Ir2ZnGe (space group P4/mmm, #123) by SevenNet-0 (machine-learned potential) -> mean atomic volume 14.6 Å³/atom
CuAlSe2 (space group P42/m) by PET-OMat-S+D3(BJ) (machine-learned potential) -> mean atomic volume 23.6 Å³/atom; vs measured: CuAlSe2 (I-42d): volume = 21.54 Å³/atom (diffraction)